How well do first-principles methods describe Na2ZrGeO5 (P21/c)?

Volume
- calculated, r²SCAN: 13.2 Å³/atom
- lab: 13.09 Å³/atom (diffraction)